Computed values

CdCaSi (P4/nmm, no. 129) (in the CaMgSi lattice) was studied in AM05, where its near-Fermi-level density of states (DOS, window half-width ≈ 0.2 eV) equals 0.221 states/eV per atom.

Experimentally, ZrSSe (alloy, P-3m1) has a band gap of 1.32 eV (optical absorption). ZrSSe (P2_1/m, no. 11) was studied in DFT (LDA), where its calculated Eg equals 0.5 eV.

When unstrained TeO3 (R-3c) is measured, the band gap is 3.1 eV (reanalysis of a published diffuse reflectance spectrum). Within r2SCAN+D3(BJ), TeO3 (R-3c) (+1.6% uniaxial strain along [0001]) is found to have a calculated Eg of 1.9 eV.

Within DFT-PBEsol, rhombohedral GdOF is found to have a magnetic moment of 2.3 μB/atom.

rutile HfO2 (P4_2/mnm, no. 136) was studied in PET-OMAD-S (machine-learned potential), where its second-order elastic constant C11 equals 184.0 GPa, its second-order elastic constant C12 equals 264.1 GPa, its second-order elastic constant C13 equals 147.6 GPa, its second-order elastic constant C33 equals 462.8 GPa, its second-order elastic constant C44 equals 99.81 GPa and its frequency of the highest optical mode at Γ in the computed cell equals 772.3 cm⁻¹.

Experiment gives Ba3Lu4O9 (R3) a volume of 16.24 Å³/atom (diffraction). Within DFT-r2SCAN, Ba3Lu4O9 (R3) is found to have a mean atomic volume of 16 Å^3/atom.

Within PET-MAD-S 1.6 (machine-learned potential), RhAgRb2H6 (P-3m1, no. 164) (biaxially strained by -3% in the (0001) plane) is found to have an E_strain of 4.929 meV atom⁻¹ and a mean in-plane normal stress in the tension-positive convention of -1.705 GPa.

In4TaHf (P4/mmm, no. 123) (biaxially strained by +2% in the (001) plane) was studied in r2SCAN-L, where its mean atomic volume equals 23 Å^3/atom.

Pd2CaSrO6 (Amm2, no. 38) was studied in TASK (remark: doubtful), where its directionally averaged hole effective mass (harmonic mean) equals 2.197 m_e.

Within HISS, In2YCsBr6 (R3, no. 146) (in the CsLaIn2Br6 lattice) is found to have a calculated direct band gap of 4.507 eV.

AlGa3N3Sb (Cm, no. 8) (biaxially strained by +1.2% in the (001) plane) was studied in DFT-HSE06 (remark: doubtful), where its calculated direct band gap equals 0.659 eV.

SnMgO3 (Cmcm, no. 63) was studied in DFT-r2SCAN, where its mean atomic volume equals 11 Å^3/atom.

Within DFT-PBEsol, RhTa5 (P4/mmm, no. 123) is found to have a wavenumber of the lowest-lying optical phonon at the Brillouin zone centre (negative if imaginary) of 73.38 cm⁻¹, a phonon resistivity ρph perpendicular to c at T = 300 K of 15.15 uOhm cm, a c-axis resistivity due to electron-phonon scattering at 300 K of 34.12 uOhm cm, an electron-phonon coupling strength λ of 0.577 and an average distance an electron travels between collisions at 300 K of 5.546 nm.

L10 PtCd was studied in DFT (LDA), where its mean atomic volume equals 16 Å^3/atom.

Within DFT-HSE06, La2PtSe (P4/mmm) (remark: without LO-TO splitting) is found to have a highest-frequency Γ mode without LO–TO splitting of 178 cm⁻¹.

CdAg2GeSe2Te2 (C2, no. 5) (-1% [010] uniaxial strain) was studied in DFT-r2SCAN, where its mean atomic volume equals 29 Å^3/atom.